We ran r2SCAN on IrIn6O12 (R-3) (+1% uniaxial strain along [0001]) and found that its atomic volume is 12.4 A^3/atom.

When tetragonal Rh2Sr2GeSi (P4mm) (-1% biaxial strain parallel to (001)) is calculated with PET-OMat-S (machine-learned potential), the atomic volume is 24.7 A^3/atom.

When CdZnS2 (P3m1) (-2% biaxial strain in the (0001) plane) is calculated with PET-OMAD-S+D3(BJ) (machine-learned potential), the atomic volume is 20.7 A^3/atom.

In the lab, unstrained Nb2O5 (C2/c) shows a volume of 11.91 Å³/atom (diffraction). We ran CHGNet 0.3.0 (machine-learned potential) on N-Nb2O5 (C2/m) (-2% biaxial strain in the (001) plane) and found that its atomic volume is 14.4 A^3/atom.

We ran MEAM (force field) on tetragonal NiFe3Co4 (P-4m2) (12 GPa) and found that its atomic volume is 10.8 A^3/atom.

We ran HSE06 on monoclinic TiZrThO6 (Cm) (uniaxially strained by -1.6% along [100]) and found that its atomic volume is 13.7 A^3/atom.

When tetragonal Cu5MnAs (P4/mmm) (5 GPa) is calculated with PBEsol, the atomic volume is 12.8 A^3/atom.

When tetragonal Zr3Ca4O10 (I4/mmm) is calculated with rigid-ion Morse (force field), the atomic volume is 14.2 A^3/atom.

We ran PET-OMat-S (machine-learned potential) on tetragonal GaAuCu2Se4 (I-42m) and found that its atomic volume is 22.9 A^3/atom.

We ran LDA on trigonal MoNbTe4 (P-3m1) and found that its atomic volume is 24.7 A^3/atom.

When CrGa2 (P6/mmm) is calculated with LDA (remark: doubtful: it relaxed to a cell whose proportions differ from the given one's by over 8%), the atomic volume is 13.2 A^3/atom.

We ran PBEsol on tetragonal SbAlPAs (I4_1md) and found that its atomic volume is 20.0 A^3/atom.

We ran PBEsol on BeZnHg4S2Se4 (Cm) and found that its atomic volume is 24.1 A^3/atom.

When trigonal TiTa2Si2C5 (P3m1) (20 GPa) is calculated with r2SCAN, the atomic volume is 11.4 A^3/atom.

When tetragonal WLiAgO4 (I-4) is calculated with PBEsol, the atomic volume is 15.6 A^3/atom.

When tetragonal CuIr3Zr2Si4 (P-4m2) (+3% biaxial strain parallel to (001)) is calculated with optPBE-vdW, the atomic volume is 16.3 A^3/atom.

In experiments on C30H12O4 (P-1) at ambient pressure, the volume is 9.88 Å³/atom (298 K, diffraction). When triclinic C30H12O4 (P-1) (6 GPa) is calculated with rVV10, the atomic volume is 7.9 A^3/atom.

When rhombohedral AlNiSc2O6 (R3) is calculated with PBEsol, the atomic volume is 9.9 A^3/atom.

Measurements on unstrained CuCNS (Pbca) find a volume of 16.53 Å³/atom (diffraction). We ran PBEsol on hexagonal β-CuCNS (uniaxially strained by -1.6% along [1-100]) and found that its atomic volume is 16.5 A^3/atom.

We ran PET-MAD-S 1.6 (machine-learned potential) on trigonal Ti3HfSi2C6 (P3m1) and found that its atomic volume is 12.6 A^3/atom.

Measurements on CO2 (Pa-3) find a volume of 14.82 Å³/atom (150 K, diffraction). We ran PET-OMAD-S+D3(BJ) (machine-learned potential) on monoclinic CO2 (C2/c) and found that its atomic volume is 16.1 A^3/atom.

We ran r2SCAN on tetragonal BiInBa2O6 (P4/mmm) (P4/mmm-type order, 33% pairs of dissimilar atoms) and found that its atomic volume is 15.4 A^3/atom.

We ran optB88-vdW on cubic Co4IrTa (F-43m) and found that its atomic volume is 12.3 A^3/atom.

We ran revTPSS on tetragonal HfAc2N2Se2 (I4/mmm) and found that its atomic volume is 21.2 A^3/atom.